First-principles data

SrMgGe2O6 in R3, No. 146 by HSE06 -> calculated smallest direct gap 5.30 eV, crystal density 5.32 g cm⁻³, E_hull (compound itself excluded from the hull) 152 meV atom⁻¹
HgI2 (mercuric iodide) in I-42d, No. 122 by HSE06+D3 -> calculated smallest direct gap 2.36 eV, crystal density 6.57 g cm⁻³, E_hull (compound itself excluded from the hull) -73 meV atom⁻¹ [experimental value: HgI2 (tetragonal, P42/nmc): band gap = 2.13 eV (298 K); HgI2 (α (red, tetragonal), P42/nmc): density = 6.3 g/cm³]
RaWO4 in I41/amd, No. 141 by r2SCAN -> calculated smallest direct gap 5.14 eV
BaAuHSe in R3m, No. 160 by HSE06 -> calculated smallest direct gap 3.54 eV, crystal density 5.32 g cm⁻³
MgF2 (magnesium fluoride) in I41/amd, No. 141 by HSE06 -> calculated smallest direct gap 9.86 eV [experimental value: MgF2 (P42/mnm): band gap = 12.0 eV]
RbCl3 in P212121, No. 19 by r2SCAN+rVV10 -> calculated smallest direct gap 2.89 eV
TcOF5 in Pna21, No. 33 by HSE06 -> calculated smallest direct gap 3.74 eV
NaSbTe2 in Fdd2, No. 43 by HSE06 -> calculated smallest direct gap 1.26 eV, crystal density 5.08 g cm⁻³, E_hull (compound itself excluded from the hull) -25 meV atom⁻¹ [experimental value: NaSbTe2 (alloy, Fm-3m): band gap = 0.47 eV; NaSbTe2 (cubic, Fm-3m): density = 5.24 g/cm³ (X-ray density, metastable, quenched)]
double perovskite Cs2AgAuCl6 in I4/mmm, No. 139 by HSE06 -> calculated smallest direct gap 1.84 eV, crystal density 4.09 g cm⁻³, E_hull (compound itself excluded from the hull) -5 meV atom⁻¹
MgCl2 (magnesium chloride) in P42/mnm, No. 136 by HSE06 -> calculated smallest direct gap 6.08 eV [experimental value: MgCl2 (R-3m): band gap = 7.5 eV (estimated from Cl K X-ray emission and absorption spectra)]
TlLaSnTe3 in Imm2, No. 44 by HSE06 -> calculated smallest direct gap 1.16 eV
NaAuAs2I8 in C2, No. 5 by HSE06 -> calculated smallest direct gap 2.31 eV
CsSi4(SeH)3Se7 in R3 by r2SCAN -> calculated smallest direct gap 3.10 eV
NbO2F (niobium dioxyfluoride) in Cc, No. 9 by HSE06 -> calculated smallest direct gap 3.56 eV [experimental value: NbO2F (alloy, Pm-3m): band gap = 3.29 eV (UV-vis diffuse reflectance)]
Tl2FeGaSe4 in P-4m2 by HSE06 -> calculated smallest direct gap 1.42 eV
Cs2PbBi2Te5 in R3m by HSE06 -> calculated smallest direct gap 1.48 eV
BaIn2Te4 in Cccm, No. 66 by r2SCAN+rVV10 -> calculated smallest direct gap 1.40 eV
Sm3(BO3)S3 in P-1, No. 2 by r2SCAN+rVV10 (remark: 4f levels left out) -> calculated smallest direct gap 1.83 eV
AgReO4 in P3121 by HSE06 -> calculated smallest direct gap 3.99 eV
HgCrO4 (mercuric chromate) in Pmn21, No. 31 by HSE06 -> calculated smallest direct gap 3.46 eV
Li2CaSi in Fm-3m, No. 225 by r2SCAN -> calculated smallest direct gap 0.15 eV
RhI2Cl in C2/m by HSE06 -> calculated smallest direct gap 2.13 eV
TlI3 (thallium triiodide) in Pnma, No. 62 by HSE06 -> calculated smallest direct gap 2.30 eV
K4Te3 in R-3m, No. 166 by HSE06 -> calculated smallest direct gap 2.04 eV